Calculated properties

compound & symmetry & case & method & remark & result & observed \\
\hline
NiCu₃ intermetallic & C2/m, no. 12 & (010) slab, 6.3 Å thin film & LDA & - & work function 4.84 eV & - \\
scandium aluminum nitride Sc₂AlN₃ & I4/mmm, no. 139 & (110) slab, 11.0 Å thin film & rev-vdW-DF2 & - & electron affinity 3.22 eV & - \\
hafnium zirconium nitride HfZr₃N₄ & R-3m, no. 166 & Sn on the Zr site (site 2 of 2), 1 out of 12 & SCAN & - & density of states within about 0.4 eV of the Fermi level 0.330 states/eV per atom & - \\
BiSbSeTe2 & - & I substituting for Te (site 2 of 4) in a sheet, 1 in 8 & PBEsol & doubtful & work function 4.21 eV & - \\
Mo & Im-3m & Sn substituting for Mo, 1 in 32 & r2SCAN & - & density of states within about 0.4 eV of the Fermi level 0.562 states/eV per atom & - \\
PtS2 & P-3m1 & - & PET-OMAD-S (machine-learned potential) & doubtful: it includes the strain energy of another functional's geometry & formation energy -0.43 eV per atom & formation enthalpy = -26.64 kcal/mol (298 K) \\
ScAlO3 & R-3c & - & MACE-MPA-0 (machine-learned potential) & - & volume 9.6 Å³ per atom & ScAlO3 (Pnma): volume = 9.30 Å³/atom (diffraction) \\
chalcopyrite copper aluminium disulphide & I-42d, no. 122 & - & LDA & - & volume 17.6 Å³ per atom & volume = 18.38 Å³/atom (diffraction) \\
α-cristobalite silicon(IV) oxide & P4₁2₁2, no. 92 & - & PBE+D3(BJ) & doubtful: it includes the strain energy of another functional's geometry & formation energy -2.70 eV per atom & formation enthalpy = -909.5 kJ/mol (α-cristobalite, 298 K) \\
Bi₃SbS₂Te₂Se₂ & Cm, no. 8 & - & r2SCAN+D3(BJ) & - & theoretical band gap 0.32 eV & - \\
W2MoGeSi5 & Cm & (010) surface, 4.6 Å film & r2SCAN & - & surface energy 2.17 J/m² & - \\
L12 MgAg3 & Pm-3m & (111) surface, 7.1 Å film & PBEsol & - & mean distance to the nearest neighbour 2.871 Å; distance between the film's outermost nuclei 4.942 Å; shortest distance between two atoms 2.866 Å & - \\
ZrSe₂ (zirconium(IV) selenide) & Pca2₁, no. 29 & (100) slab, 10.0 Å thin film & PBE & - & electron affinity 3.25 eV & ZrSe2 (P-3m1): electron affinity = 5.02 eV ((001) face, photoemission threshold minus known band gap) \\
w-boron nitride & P6₃mc, no. 186 & - & LDA & - & volume 5.8 Å³ per atom & BN (F-43m): volume = 5.91 Å³/atom (diffraction) \\
LuInAsCl & - & neutral As-on-In antisite in a sheet, 36-atom cell, from the pure elements & WC & doubtful: it includes the strain energy of another functional's geometry & formation energy 1.42 eV & - \\
Hg₄Zn₂SeS₂Te₃ & Pm, no. 6 & - & Stillinger-Weber (force field) & - & volume 27.7 Å³ per atom & - \\
C14 TaCr₂ & - & neutral Cr-site vacancy (site 1 of 2), tantalum-rich, 36 atoms/cell & PBEsol & - & formation energy 2.91 eV & - \\
In₂AsP(11-20) slab & P3m1, no. 156 & 6.3 Å thin film & BLYP & - & electron affinity 3.92 eV & - \\
indium gallium phosphide In₂GaP₃ & I-4m2, no. 119 & (100) slab, 6.1 Å thin film & r2SCAN & - & ionization energy 5.37 eV & - \\
hafnium zirconium sulfide HfZrS₄ & P2₁/m, no. 11 & isolated sheet, 1 layer thick & PBE+D3(BJ) & doubtful & electron effective mass 0.47 electron masses & - \\
palladium nickel silicide PdNiSi₂ & P2₁/m, no. 11 & - & PBE & - & bulk modulus 159 GPa & - \\
Ta₆C₅Si & - & (100) slab, ≈10-Å-thick layer, film plane {110} in the underlying cubic frame, outermost Ta exchanged for Nb & r2SCAN & - & work function 3.62 eV & - \\
Ni₂SeS & P3m1, no. 156 & Te on the S site, 1 out of 9 & MACE-MPA-0 (machine-learned potential) & - & substitution energy 0.33 eV & - \\
Bi2Te3 & - & Sb substituting for Te (6-fold site) in a sheet, 1 in 21 & PBE & - & substitution energy 1.35 eV & - \\